Within PET-OMAD-S (machine-learned potential), CGe₃Sn₂ (No. 8) (remark: without LO-TO splitting) is found to have an ω_max(Γ) of 598 cm^-1.
Within hybrid DFT (HSE06), delafossite CuLaO₂ (remark: without LO-TO splitting) is found to have an ω_max(Γ) of 643 cm^-1. In experiments on it, the highest zone-centre phonon is 652 cm⁻¹ (3-layer polytype, powder, Raman).
Within PET-OMat-S (machine-learned potential), FeCu2Ga4 (I4/mmm) (on the lattice of FeCu2Al4) (remark: without LO-TO splitting) is found to have an ω_max(Γ) of 285 cm^-1.
Within DFT (PBEsol), O₃Sr (No. 41) (under +3% shear between [100] and [010]) (remark: without LO-TO splitting) is found to have an ω_max(Γ) of 917 cm^-1.
Within r2SCAN+D3(BJ), O₄SbY (No. 88) (remark: without LO-TO splitting) is found to have an ω_max(Γ) of 739 cm^-1.
CsK2Cl3 (P-3m1) was studied in hybrid DFT (HSE06) (remark: without LO-TO splitting), where its ω_max(Γ) equals 172 cm^-1.
AlO₆RuSr₂ (No. 225) (+0.5% (001) biaxial strain) was studied in hybrid DFT (HSE06) (remark: not the ground state; without LO-TO splitting), where its ω_max(Γ) equals 834 cm^-1.
CdPb₅Se₆ (No. 12) was studied in DFT (r2SCAN) (remark: without LO-TO splitting), where its ω_max(Γ) equals 151 cm^-1.
Within hybrid DFT (HSE06), chalcopyrite CdGeP2 (I-42d) (-0.5% biaxial strain in the (001) plane) (remark: without LO-TO splitting) is found to have an ω_max(Γ) of 395 cm^-1.
Within rVV10, SSe₂TeZr₂ (No. 156) (remark: without LO-TO splitting) is found to have an ω_max(Γ) of 287 cm^-1.
AgInSr (No. 44) was studied in DFT (PBEsol) (remark: without LO-TO splitting), where its ω_max(Γ) equals 139 cm^-1.
Within DFT (r2SCAN), Cs₅F₂H₃ (No. 12) (+2.4% (001) biaxial strain) (remark: without LO-TO splitting) is found to have an ω_max(Γ) of 636 cm^-1.
Within DFT (r2SCAN), CN₄Si₂ (No. 41) (-1% (001) biaxial strain) (remark: without LO-TO splitting) is found to have an ω_max(Γ) of 2363 cm^-1.
BaSrCdMoO6 (F-43m) (on the lattice of BaSrZnMoO6) was studied in hybrid DFT (HSE06) (remark: without LO-TO splitting), where its ω_max(Γ) equals 951 cm^-1.
TiNiGe (Pnma) (-1.5% biaxial strain in the (001) plane) was studied in DFT (PBEsol) (remark: without LO-TO splitting), where its ω_max(Γ) equals 330 cm^-1.
AlB2N3 (Cm) (at 2.5 GPa) was studied in rev-vdW-DF2 (remark: without LO-TO splitting), where its ω_max(Γ) equals 1302 cm^-1.
C₃NbTi₅ (No. 157) was studied in GFN1-xTB (tight binding) (remark: without LO-TO splitting), where its ω_max(Γ) equals 562 cm^-1.
CsHgKSe₂ (No. 119) was studied in PET-OMat-S+D3(BJ) (machine-learned potential) (remark: without LO-TO splitting), where its ω_max(Γ) equals 223 cm^-1.
Within DFT (PBEsol), MnO₆SnSr₂ (No. 87) (+2.4% (001) biaxial strain) (remark: without LO-TO splitting) is found to have an ω_max(Γ) of 744 cm^-1.
Within DFT (PBEsol), alpha-GeTe (under +0.75% shear between [0001] and [11̄00]) (remark: without LO-TO splitting) is found to have an ω_max(Γ) of 120 cm^-1. Experimentally, unstrained GeTe (R3m) has a highest zone-centre phonon of 123 cm⁻¹ (Raman).
Zr3SSe5 (P3m1) (+2% biaxial strain in the (0001) plane, other dimensions held) was studied in r2SCAN+D3(BJ) (remark: without LO-TO splitting), where its ω_max(Γ) equals 300 cm^-1.
IrPdSi₂ (No. 31) was studied in DFT (PBEsol) (remark: without LO-TO splitting), where its ω_max(Γ) equals 428 cm^-1.
GeMgN₄Sc₂ (No. 121) was studied in DFT (PBEsol) (remark: without LO-TO splitting), where its ω_max(Γ) equals 685 cm^-1.
Within DFT (r2SCAN), LaTe₂ (No. 12) (-0.75% [100] uniaxial strain) (remark: without LO-TO splitting) is found to have an ω_max(Γ) of 151 cm^-1.